{"formula": "LaTiNO2", "sg": "Pmma", "xc": "HSE", "theoretical band gap [eV]": 1.77}
{"formula": "PtZr3S6Se2", "sg": "R-3m", "xc": "MACE-MPA-0+D3(BJ) (machine-learned potential)", "elastic constant C44 [GPa]": 12.89, "Poisson's ratio (Hill average)": 0.307, "longitudinal speed of sound in a polycrystal [km/s]": 3.623, "transverse speed of sound in a polycrystal [km/s]": 1.911, "elastic Debye temperature [K]": 225.8}
{"formula": "C2HgN2Se2", "sg": "P21/c", "case": "uniaxial strain ε = -1% along [010]", "xc": "rVV10", "hole mass (harmonic mean over directions) [m_e]": 1.215, "energy relative to the unstrained cell [meV/atom]": 0.084, "uniaxial stress, positive in tension [GPa]": -0.127}
{"formula": "Ni3CuAl2", "sg": "P3m1", "case": "-1.2% biaxial strain in the (11-20) plane", "xc": "r²SCAN", "volume [Å³/atom]": 11.7}
{"formula": "MgTcF6", "sg": "R-3", "xc": "r²SCAN", "lattice constant c [Å]": 13.65, "density [g/cm³]": 3.837, "mean distance to the nearest neighbour [Å]": 1.941, "shortest distance from Tc to its first shell of neighbours [Å]": 1.936, "longest distance from Tc to its first shell of neighbours [Å]": 1.936}
{"formula": "BeMnSe2", "sg": "I-42d", "xc": "GGA-PBEsol", "energy of formation [eV/atom]": -0.54}
{"formula": "Fe5Ru4Si3", "sg": "Imm2", "xc": "SevenNet-0 (machine-learned potential)", "volume [Å³/atom]": 12.4}
{"formula": "C9H8ClNO3", "sg": "P-1", "case": "at 3 GPa", "xc": "rVV10", "volume [Å³/atom]": 9.0, "experiment": "C9H8ClNO3 (P-1) at ambient pressure: volume = 10.76 Å³/atom (120 K, diffraction)"}
{"formula": "CaPtO3", "sg": "Cmcm", "case": "+1.5% shear strain between [100] and [010]", "xc": "r²SCAN", "remark": "doubtful", "hole mass (harmonic mean over directions) [m_e]": 1.999}
{"formula": "Sr2Ca2AsBiO", "sg": "I4mm", "xc": "DD-r2SCANH", "theoretical band gap [eV]": 1.75}
{"formula": "Ag2SiSeTe2", "sg": "Cmc21", "xc": "TPSS", "mean electron mass [m_e]": 0.10}
{"formula": "Hf5ZrGa2O2", "sg": "Amm2", "xc": "r²SCAN", "energy of formation [eV/atom]": -1.39}
{"formula": "TiVSnS6", "sg": "R3", "xc": "rev-vdW-DF2", "volume [Å³/atom]": 20.0}
{"formula": "WSCl4 (tungsten thiotetrachloride)", "sg": "P-1", "xc": "r2SCAN+D3(BJ)", "lattice constant a [Å]": 6.044, "lattice constant b [Å]": 6.895, "lattice constant c [Å]": 8.174, "density [g/cm³]": 3.857, "mean distance to the nearest neighbour [Å]": 2.228, "experiment": "a = 6.092 Å (single crystal, single-crystal X-ray diffraction, on the paper's own axes), density = 3.76 g/cm³ (single crystal, X-ray density, X-ray diffraction)"}
{"formula": "Sn4SO7", "sg": "R3", "xc": "GGA-PBEsol", "volume [Å³/atom]": 12.0}
{"formula": "SrCaF4", "sg": "P4/mmm", "case": "ε_biax = -2% in the (001) plane", "xc": "r²SCAN", "mean electron mass [m_e]": 0.60}
{"formula": "WMo2Se4Te2", "sg": "P3m1", "case": "uniaxial strain ε = +1.2% along [11-20]", "xc": "HSE06+D3", "lattice constant a [Å]": 3.338, "lattice constant c [Å]": 20.75, "density [g/cm³]": 7.800, "mean distance to the nearest neighbour [Å]": 2.570, "shortest distance from Te to its first shell of neighbours [Å]": 2.668, "longest distance from Te to its first shell of neighbours [Å]": 2.676}
{"formula": "Ge4SeTe3", "sg": "Cm", "xc": "GW (G₀W₀@r2SCAN)", "theoretical band gap [eV]": 0.62}
{"formula": "TiWAl10", "sg": "P312", "case": "(0001) plane strained biaxially by +1.5%, remaining dimensions unchanged", "xc": "rVV10", "density of states within about 0.4 eV of the Fermi level [states/eV per atom]": 0.516, "spin polarisation near the Fermi level [%]": -0.96}
{"formula": "Hf8V3CrIr4", "sg": "Pm-3m", "xc": "r²SCAN", "density of states within about 0.4 eV of the Fermi level [states/eV per atom]": 0.540, "spin polarisation near the Fermi level [%]": -67.81, "largest spin moment on one atom [μB]": 2.037}
{"formula": "SrPbTeO6", "sg": "P312", "xc": "GGA-PBEsol", "elastic constant C13 [GPa]": 49.05, "elastic constant C33 [GPa]": 88.11, "elastic constant C44 [GPa]": 37.11, "Poisson's ratio (Hill average)": 0.303, "longitudinal speed of sound in a polycrystal [km/s]": 4.695, "transverse speed of sound in a polycrystal [km/s]": 2.493}
{"formula": "Fe3CoSi4", "sg": "R3", "case": "ε_biax = +3.6% in the (0001) plane", "xc": "GGA-PBEsol", "lattice constant a [Å]": 6.446, "lattice constant c [Å]": 7.493, "density [g/cm³]": 6.261, "mean distance to the nearest neighbour [Å]": 2.294, "shortest distance from Fe to its first shell of neighbours [Å]": 2.314, "longest distance from Fe to its first shell of neighbours [Å]": 2.813}
{"formula": "SrMoTeO6", "sg": "P312", "case": "using the SrMnTeO6 cell parameters", "xc": "r²SCAN", "remark": "doubtful", "hole mass (harmonic mean over directions) [m_e]": 3.062}
{"formula": "Cs2CrBr6", "sg": "Fm-3m", "case": "uniaxial strain ε = +3% along [110]", "xc": "MS-B86bl", "net moment [μB/atom]": 0.25}
{"formula": "CaZrSeO6", "sg": "P312", "case": "+1.6% biaxial strain in the (11-20) plane", "xc": "PET-OMAD-S+D3(BJ) (machine-learned potential)", "volume [Å³/atom]": 12.7}
{"formula": "Mn2Fe3AlS8", "sg": "R-3m", "xc": "PET-OMat-S (machine-learned potential)", "lowest optical phonon at the zone centre (negative if imaginary) [cm⁻¹]": 106.0}
{"formula": "Zr3Ta3In2", "sg": "I4mm", "case": "using the Ta3Nb3In2 cell parameters", "xc": "r²SCAN", "elastic constant C33 [GPa]": 219.8, "elastic constant C44 [GPa]": 93.95, "Poisson's ratio (Hill average)": 0.331, "longitudinal speed of sound in a polycrystal [km/s]": 4.840, "transverse speed of sound in a polycrystal [km/s]": 2.434, "elastic Debye temperature [K]": 305.7}
{"formula": "VPd7", "sg": "Fm-3m", "xc": "HSE", "energy of formation [eV/atom]": -0.25}
{"formula": "BeAs2", "sg": "C2/c", "xc": "r²SCAN", "mean electron mass [m_e]": 0.23}
{"formula": "K3Ca2F7", "sg": "I4/mmm", "xc": "HSE", "theoretical smallest direct gap [eV]": 8.132, "median energy of the optical transitions [eV]": 17.61}
{"formula": "Ti4SiC5", "sg": "R3m", "xc": "rev-vdW-DF2", "energy of formation [eV/atom]": 0.13}
{"formula": "CoRu2PdGe4", "sg": "Pm", "xc": "r²SCAN", "net moment [μB/atom]": 0.07}